With PBE0, we obtain for ordered PbS0.25Se0.5Te0.25 (R3m) a calculated direct band gap of 1.481 eV.

With GGA-PBEsol, we obtain for Ba2BiTaO6 (R-3) (+2% biaxial strain in the (10-10) plane, other dimensions held) (remark: doubtful: the cells may differ in a second way, such as a distortion that only some of them made, so their differences needn't come from the stated change) a calculated direct band gap of 2.500 eV. As measured, Ba2BiTaO6 (R-3) has a band gap of 3.2 eV (film, 40 nm, optical absorption).

With TASK, we obtain for ordered Rb0.5K0.5ZnAs (P-3m1) a calculated direct band gap of 1.724 eV.

With HSE, we obtain for Rb3CdH5 (I4/mcm) (+2.4% biaxial strain in the (001) plane, other dimensions held) a calculated direct band gap of 4.239 eV.

Calculations on zinc-blende GaN (F-43m) (-3% biaxial strain in the (110) plane) with GGA-PBEsol yield a calculated direct band gap of 1.816 eV. In the lab, unstrained GaN (cubic, F-43m) shows a band gap of 3.23 eV (300 K).

Calculations on ordered Sn0.75Si0.25O2 (Immm) with r2SCAN+rVV10 yield a calculated direct band gap of 2.293 eV.

Calculations on GaBAs2 (P3m1) (+2.4% biaxial strain in the (0001) plane, other dimensions held) with SCAN yield a calculated direct band gap of 0.220 eV.

Calculations on MgSn4Se5 (C2/m) with HSE yield a calculated direct band gap of 0.516 eV.

Calculations on CaAl2Se4 (I422) with DD-r2SCANH yield a calculated direct band gap of 4.590 eV.

With HSE, we obtain for B2NAs (I-42d) (on the lattice of B2NP) a calculated direct band gap of 3.143 eV.

Calculations on ordered Cd0.5Zn0.5SnAs2 (I-4) (at 6 GPa) with HSE yield a calculated direct band gap of 0.874 eV.

With evGW0@r2SCAN, we obtain for MgCu2GeSe4 (I-42m) (-3% uniaxial strain along [001]) a calculated direct band gap of 1.007 eV.

With WC, we obtain for RbKAg2Se2 (P-3m1) (remark: doubtful: the gap is so narrow that the bands may be crossed or inverted) a calculated direct band gap of 0.033 eV.

Calculations on ordered Sc0.5In0.25Al0.25N (Cm) with GW (G₀W₀@HSE06) yield a calculated direct band gap of 2.949 eV.

With evGW0@PBEsol, we obtain for Ga4BP5 (R3m) a calculated direct band gap of 1.535 eV.

With HLE17, we obtain for CuHg2AlS4 (I-42m) a calculated direct band gap of 1.075 eV.

Calculations on ordered CuTe0.5S0.5 (Cmc2_1) (on the lattice of Ag2TeS) with HSE (remark: doubtful) yield a calculated direct band gap of 0.748 eV.

With EV93, we obtain for CsRbPtH2 (R3m) a calculated direct band gap of 2.564 eV.

With DSH, we obtain for CsRbLi2Zn2O4 (C222) (-2% uniaxial strain along [001]) a calculated direct band gap of 5.878 eV.

With GGA-PBEsol, we obtain for RbLaAu2Br6 (R3) (on the lattice of RbLaIn2Br6) (remark: doubtful: two programs disagree under PBEsol) a calculated direct band gap of 1.854 eV.

Calculations on K2Ca2SbBi (P4mm) with WC yield a calculated direct band gap of 1.274 eV.

With DSH, we obtain for ordered In0.4Sc0.2Al0.4N (R3m) (on the lattice of In2GaAl2N5) a calculated direct band gap of 2.742 eV.

Calculations on NbIrSi (F-43m) with WC yield a calculated direct band gap of 0.922 eV.

With HSE, we obtain for ordered Mg0.5Cd0.5S0.5Te0.5 (R3m) a calculated direct band gap of 1.591 eV.